{"compound": "Al1 As2 Ga3 P2", "space_group": "P3m1", "system": "[1-100] axis strained uniaxially by +1.6%", "method": "GFN1-xTB (tight binding)", "V/N [Å^3/atom]": 22.9}
{"compound": "As1 Co1 O4", "space_group": "C2/m", "system": "-2.4% biaxial strain parallel to (100)", "method": "HSE06+D3(BJ)", "V/N [Å^3/atom]": 9.7}
{"compound": "HfCuGa5", "space_group": "P4/mmm", "method": "PET-OMat-S (machine-learned potential)", "V/N [Å^3/atom]": 17.1}
{"compound": "Fe2CoPb", "space_group": "F-43m", "method": "r²SCAN", "V/N [Å^3/atom]": 14.2}
{"compound": "Al2 As1 B1 P2", "space_group": "I-4m2", "method": "GGA-PBEsol", "V/N [Å^3/atom]": 18.0}
{"compound": "Ca2V2O7", "space_group": "C2/m", "method": "r²SCAN", "V/N [Å^3/atom]": 14.8}
{"compound": "Li2 O3 Sn1", "space_group": "Cmmm", "method": "PET-OMat-S (machine-learned potential)", "V/N [Å^3/atom]": 10.7}
{"compound": "As2 Cd1 Mg1 P2 Sn2", "space_group": "P1", "system": "[100] axis strained uniaxially by -1.5%", "method": "HSE", "V/N [Å^3/atom]": 26.4}
{"compound": "Ge9 Pb1", "space_group": "Cm", "method": "HSE", "V/N [Å^3/atom]": 24.5}
{"compound": "N1 Nb1 O2 Sr1", "space_group": "I4cm", "system": "[110] axis strained uniaxially by -0.5%", "method": "r²SCAN0", "V/N [Å^3/atom]": 13.2}
{"compound": "hexagonal Y2O2S", "space_group": "P-3m1", "method": "r²SCAN", "V/N [Å^3/atom]": 16.4}
{"compound": "Mo1 N1 V1", "space_group": "P3m1", "method": "DFT-LDA", "V/N [Å^3/atom]": 11.1}
{"compound": "Al2 B1 In1 N4", "space_group": "P-42m", "system": "2.5 GPa", "method": "SCAN", "V/N [Å^3/atom]": 10.1}
{"compound": "BaAu5", "space_group": "F-43m", "method": "HSE", "V/N [Å^3/atom]": 21.6, "lab value": "BaAu5 (P6/mmm): volume = 21.23 Å³/atom (diffraction)"}
{"compound": "S1 Sn1 Te2 Tl2", "space_group": "P3m1", "method": "DFT-LDA", "V/N [Å^3/atom]": 27.4}
{"compound": "CuAg8", "space_group": "I4/mmm", "method": "HSE", "V/N [Å^3/atom]": 17.1}